First-principles data

At the rVV10 level, Bi3GeS7Sb [P3m1, No. 156] (remark: without LO-TO splitting) shows a maximum zone-center phonon frequency (no LO-TO splitting) of 259 cm-1.
At the PET-OMat-S (machine-learned potential) level, CrNiO3 [R3, No. 146] (remark: doubtful; without LO-TO splitting) shows a maximum zone-center phonon frequency (no LO-TO splitting) of 571 cm-1.
At the DFT-PBE level, K3SI [R3] (remark: without LO-TO splitting) shows a maximum zone-center phonon frequency (no LO-TO splitting) of 209 cm-1.
According to PET-OMat-S (machine-learned potential), GaInN2 [R-3m, No. 166] (remark: without LO-TO splitting) has a maximum zone-center phonon frequency (no LO-TO splitting) of 530 cm-1.
At the DFT (LDA) level, Ge7Si [P-43m, No. 215] (+1.6% (111) biaxial strain, out-of-plane dimension fixed) (remark: without LO-TO splitting) shows a maximum zone-center phonon frequency (no LO-TO splitting) of 379 cm-1.
According to SevenNet-0 (machine-learned potential), BrC2Sc3 [P-3m1, No. 164] (lattice fixed to that of Sc3C2Cl) (remark: without LO-TO splitting) has a maximum zone-center phonon frequency (no LO-TO splitting) of 589 cm-1.
At the PET-MAD-S 1.6 (machine-learned potential) level, Al6N5P [P3m1, No. 156] (remark: without LO-TO splitting) shows a maximum zone-center phonon frequency (no LO-TO splitting) of 828 cm-1.
At the PET-MAD-S 1.6 (machine-learned potential) level, Al4CuTi [Cmme, No. 67] (remark: without LO-TO splitting) shows a maximum zone-center phonon frequency (no LO-TO splitting) of 367 cm-1.
According to DFT-PBE, GaIn2PSb2 [Imm2, No. 44] (+5.4% shear, axes [100] and [001]) (remark: without LO-TO splitting) has a maximum zone-center phonon frequency (no LO-TO splitting) of 291 cm-1.
At the SevenNet-0 (machine-learned potential) level, NbRu [P4/mmm, No. 123] (uniaxial [110] strain of +1%) (remark: without LO-TO splitting) shows a maximum zone-center phonon frequency (no LO-TO splitting) of 50 cm-1.
At the SevenNet-0 (machine-learned potential) level, PZT 50/50 [Pmm2, No. 25] (Pmm2 starting configuration) (remark: without LO-TO splitting) shows a maximum zone-center phonon frequency (no LO-TO splitting) of 714 cm-1.
According to DFT-PBEsol, TaW7 [Cmmm, No. 65] (remark: without LO-TO splitting) has a maximum zone-center phonon frequency (no LO-TO splitting) of 220 cm-1.
According to MACE-MPA-0+D3(BJ) (machine-learned potential), Hf3O8Zr [P-43m, No. 215] (remark: without LO-TO splitting) has a maximum zone-center phonon frequency (no LO-TO splitting) of 709 cm-1.
According to PET-MAD-S 1.6 (machine-learned potential), barium hexafluorosilicate [P2/m, No. 10] (remark: without LO-TO splitting) has a maximum zone-center phonon frequency (no LO-TO splitting) of 936 cm-1.
At the DFT-PBEsol level, wurtzite aluminum nitride [P6_3mc, No. 186] (remark: without LO-TO splitting) shows a maximum zone-center phonon frequency (no LO-TO splitting) of 715 cm-1. As measured, AlN (F-43m) has a highest zone-centre phonon of 646 cm⁻¹ (film, infrared spectroscopic ellipsometry).
At the DFT-PBEsol level, NbSiAs [P4/nmm] (remark: without LO-TO splitting) shows a maximum zone-center phonon frequency (no LO-TO splitting) of 428 cm-1.
At the DFT-PBEsol level, CaF2 [Fm-3m] (+2% biaxial strain in the (001) plane) (remark: without LO-TO splitting) shows a maximum zone-center phonon frequency (no LO-TO splitting) of 325 cm-1. Measurements on unstrained CaF2 (fluorite, Fm-3m) find a highest zone-centre phonon of 323 cm⁻¹ (single crystal, 300 K, Raman spectroscopy).
According to SevenNet-0 (machine-learned potential), Ruddlesden-Popper Sr2SnO4 [I4/mmm] (+1.2% biaxial strain in the (100) plane) (remark: without LO-TO splitting) has a maximum zone-center phonon frequency (no LO-TO splitting) of 664 cm-1.
According to DFT-r2SCAN, a sheet of GaTe (+2.4% biaxial strain in its plane) (remark: without LO-TO splitting) has a maximum zone-center phonon frequency (no LO-TO splitting) of 283 cm-1.
According to PET-OMat-S (machine-learned potential), Ti3MoAl8 [Imm2] (remark: without LO-TO splitting) has a maximum zone-center phonon frequency (no LO-TO splitting) of 357 cm-1.
According to MACE-MPA-0+D3(BJ) (machine-learned potential), BrCsI2Sn [P4/mmm, No. 123] (remark: without LO-TO splitting) has a maximum zone-center phonon frequency (no LO-TO splitting) of 74 cm-1.
According to GFN1-xTB (tight binding), SiGeC2 [P-6m2] (remark: doubtful: it relaxed to a cell whose proportions differ from the given one's by over 8%; without LO-TO splitting) has a maximum zone-center phonon frequency (no LO-TO splitting) of 882 cm-1.
According to MACE-MPA-0 (machine-learned potential), Mn3Sn2Ta3 [P-6m2, No. 187] (remark: without LO-TO splitting) has a maximum zone-center phonon frequency (no LO-TO splitting) of 170 cm-1.
At the SevenNet-0+D3(BJ) (machine-learned potential) level, S5Te3W4 [P3m1, No. 156] (remark: without LO-TO splitting) shows a maximum zone-center phonon frequency (no LO-TO splitting) of 398 cm-1.